compound & space group & system & theory & remark & result & experiment \\
\hline
tetragonal In$_3$MnNi$_2$ & P4/mmm, No. 123 & - & r2SCAN & - & ρ 8.875 g/cm³; mean nearest-neighbour (NN) spacing 2.729 Å; a 3.090 Å; c lattice constant 10.13 Å; mean first-shell distance at the In site 2.864 Å & - \\
TcCuF6 & R-3 & on the lattice of TcAgF6 & WC & - & theoretical bandgap 0.00 eV & - \\
ZrTiGe2O8 & I-4 & - & optB88-vdW & doubtful & average electron effective mass 6.89 m_0 & - \\
Cs2PdF3I & Amm2 & - & HSE06 & - & theoretical smallest direct gap 2.603 eV & - \\
Cr3Si-type PtV$_3$ & - & -1% uniaxial strain along [111] & MS1 & - & average DOS within approximately ±0.2 eV of the Fermi level 1.296 states/eV per atom & - \\
monoclinic Hg$_2$SeTeTl$_4$ & P2/m, No. 10 & - & r2SCAN & - & E$_f$ -0.28 eV/atom & - \\
rhombohedral AsCuSeTe & R$\bar{3}$m, No. 166 & - & HSE06+D3(BJ) & - & theoretical bandgap 0.65 eV & - \\
trigonal BaIO$_6$Rh & P312, No. 149 & at 15 GPa & r2SCAN & doubtful: two programs disagree under PBEsol & average electron effective mass 1.21 m_0 & - \\
trigonal CdMg$_2$S$_4$Zn & P3m1, No. 156 & - & HSE06 & - & theoretical smallest direct gap 3.034 eV; hole eff. mass (directional harmonic avg.) 0.596 m_0 & - \\
orthorhombic Br$_2$CSe$_4$ & Pna2$_1$, No. 33 & at 0.5 GPa & r2SCAN+D3(BJ) & - & theoretical bandgap 1.56 eV & - \\
tetragonal Al$_3$NbRu$_4$ & P4/mmm, No. 123 & - & optB88-vdW & - & average DOS within approximately ±0.4 eV of the Fermi level 0.561 states/eV per atom & - \\
hexagonal Se$_2$TaZr & P6$_3$/mmc, No. 194 & - & PBEsol & - & elastic constant C$_{33}$ 334.3 GPa; elastic constant C$_{44}$ 3.83 GPa; isotropic Poisson ratio (VRH) 0.367 & - \\
orthorhombic HfS$_2$ (hafnium(IV) sulfide) & Pca2$_1$, No. 29 & - & TPSS & - & theoretical smallest direct gap 1.541 eV & - \\
orthorhombic CuNiS$_3$Sb & P2$_1$2$_1$2$_1$, No. 19 & - & r2SCAN & - & hole eff. mass (directional harmonic avg.) 0.873 m_0 & - \\
orthorhombic AlNV$_3$ & Cmcm, No. 63 & - & PBEsol+DMFT & - & long-time d-shell moment in the paramagnet (maximum over sites) 0.268 μ_B; max. d-shell μ$_{inst}$ 1.873 μ_B; ratio of the quasiparticle effective mass to the band mass 1.373 & - \\
orthorhombic Sc$_2$O$_3$ (scandium sesquioxide) & Pbcn, No. 60 & - & LDA & doubtful: it includes the strain energy of another functional's geometry & E − E(Pbca) 9.420 meV per atom & - \\
orthorhombic MoO$_3$ (molybdic anhydride) & Cmcm, No. 63 & -0.8% biaxial strain in the (100) plane & r2SCAN & - & theoretical bandgap 0.35 eV & unstrained MoO3 (orthorhombic layered, Pnma): band gap = 3.0 eV \\
hexagonal CrMoPt$_6$ & P$\bar{6}$m2, No. 187 & - & r2SCAN & doubtful: two programs disagree under PBEsol & mean nearest-neighbour (NN) spacing 2.738 Å & - \\
cubic BiBr$_6$InRb$_2$ & Fm$\bar{3}$m, No. 225 & - & M06-2X & - & theoretical bandgap 3.16 eV & - \\
tetragonal Hg$_2$SbZr & I$\bar{4}$m2, No. 119 & - & HSE06 & - & V/N 22.2 Å³ per atom & - \\
trigonal Ag$_3$Au$_3$In$_5$Sn & P3m1, No. 156 & - & PET-OMat-S (machine-learned potential) & - & elastic constant C$_{44}$ 16.70 GPa; isotropic Poisson ratio (VRH) 0.373; longitudinal wave speed c$_L$ in a polycrystal 2.902 km/s; v$_t$ (polycrystal) 1.304 km/s; Debye temperature from elastic wave velocities 152.2 K & - \\
orthorhombic Cl$_3$OP & Pmn2$_1$, No. 31 & at 3 GPa & OFR2 & - & strong-absorption edge at α = 10 × 10⁴ cm⁻¹ 5.638 eV; reflectivity at 589 nm 8.530 %; refractive index at 589 nm 1.825; optical extinction coefficient at a wavelength of 589 nm 0.000; refractive index at 193 nm 2.300; optical extinction coefficient at a wavelength of 193 nm 0.495 & - \\
orthorhombic S (elemental sulfur) & Cmcm, No. 63 & at 4.5 GPa & rev-vdW-DF2 & - & hole eff. mass (directional harmonic avg.) 0.348 m_0 & - \\
monoclinic GeO$_3$Si & P2/c, No. 13 & - & r2SCAN & without LO-TO splitting & highest-frequency Γ mode without LO–TO splitting 1194 cm^-1 & - \\